First-principles data

formula	space group	experimental value	theory	remark	result
Np3AgRb2O12	R-3m	-	HSE06	-	calculated least direct gap 2.61 eV; calculated band gap with spin-orbit coupling 2.10 eV; calculated least direct gap with spin-orbit coupling 2.12 eV
TiMnSb2O8	Cmmm	-	HSE06	-	calculated least direct gap 1.80 eV; calculated band gap with spin-orbit coupling 1.68 eV
Y2Te3	P-1	-	HSE06	-	calculated least direct gap 2.09 eV; calculated band gap with spin-orbit coupling 1.06 eV; calculated least direct gap with spin-orbit coupling 1.78 eV
NaLa2SbO6	R-3	-	r²SCAN	-	calculated least direct gap 5.12 eV; calculated band gap with spin-orbit coupling 4.71 eV
AgGdSeS	P21	-	HSE06	-	calculated least direct gap 1.94 eV
Ca2CuZn2Sb3	P63/mmc	-	HSE06	-	calculated least direct gap 0.31 eV; calculated band gap with spin-orbit coupling 0.10 eV; calculated least direct gap with spin-orbit coupling 0.10 eV
W3NpK2O12	R-3m	-	HSE06	-	calculated least direct gap 2.46 eV
Be2CuCl6	C2/c	-	r2SCAN+rVV10	-	calculated least direct gap 1.25 eV
Ca3P14	P21/c	-	r²SCAN	-	calculated least direct gap 1.84 eV
NbSc2BiO8	Cmmm	-	HSE06	-	calculated least direct gap 1.86 eV; calculated band gap with spin-orbit coupling 1.90 eV; calculated least direct gap with spin-orbit coupling 1.90 eV
InBr2	Pnna	-	HSE06	-	calculated least direct gap 2.80 eV; calculated band gap with spin-orbit coupling 2.80 eV
C24H30Cl2N6Pd	P-1	-	HSE06	-	calculated least direct gap 4.48 eV; calculated band gap with spin-orbit coupling 4.37 eV
Sc2SeO6	P321	-	HSE06	-	calculated least direct gap 4.36 eV; calculated band gap with spin-orbit coupling 4.24 eV
CuBi2S3	P-1	-	HSE06	-	calculated least direct gap 1.04 eV; calculated band gap with spin-orbit coupling 0.54 eV; calculated least direct gap with spin-orbit coupling 0.87 eV
VBa2H6	Fm-3m	-	r²SCAN	-	calculated least direct gap 1.98 eV
AgP3O9	C2221	-	HSE06	-	calculated least direct gap 1.60 eV
VNpRbBr6	P-31c	-	HSE06	-	calculated least direct gap 3.77 eV
BiNiGd	F-43m	-	r²SCAN	-	calculated least direct gap 0.83 eV; calculated band gap with spin-orbit coupling 0.27 eV
DyHCl2	P63/mmc	-	HSE06	4f levels left out	calculated least direct gap 5.39 eV
EuCoOS	P63mc	-	HSE06	-	calculated least direct gap 0.68 eV
C7H12N6	P-1	-	HSE06	-	calculated least direct gap 3.57 eV; calculated band gap with spin-orbit coupling 3.51 eV
In2Te5(I)	Cc	-	GW (G₀W₀@r2SCAN)	-	calculated least direct gap 1.67 eV; quasiparticle weight at valence top 0.74; quasiparticle weight at conduction bottom 0.78; calculated band gap with spin-orbit coupling 1.26 eV; calculated least direct gap with spin-orbit coupling 1.47 eV
NpIBr3	Pmma	-	HSE06	-	calculated least direct gap 1.87 eV
Ba5AlMo2O11	Pnma	-	r2SCAN+U	-	calculated least direct gap 1.36 eV
BaCa2(PO4)2	R-3	-	HSE06	-	calculated least direct gap 7.79 eV; calculated band gap with spin-orbit coupling 7.53 eV
Mn2CdCs3Cl9	P-3m1	-	HSE06	-	calculated least direct gap 4.14 eV
(NH4)2SnCl6	Fm-3m	-	HSE06	-	calculated least direct gap 3.87 eV; calculated band gap with spin-orbit coupling 3.85 eV; calculated least direct gap with spin-orbit coupling 3.85 eV
RuNiLi4O6	C2	-	HSE06	-	calculated least direct gap 2.56 eV
Eu5SiO4Cl6	C2/c	-	HSE06	-	calculated least direct gap 3.12 eV
PuEr2Cs3S6	C2/m	-	r2SCAN+rVV10	4f levels left out	calculated least direct gap 0.98 eV
MoWSe2S2	P-3m1	MoWSe2S2 (alloy, P63/mmc): optical gap 1.74 eV (nanostructure, UV-Vis absorbance)	HSE06	-	calculated least direct gap 1.43 eV; calculated band gap with spin-orbit coupling 1.21 eV; calculated least direct gap with spin-orbit coupling 1.33 eV
three-layer Aurivillius Ti3Bi2La2O12	-	-	r²SCAN	-	calculated least direct gap 2.75 eV; calculated band gap with spin-orbit coupling 2.59 eV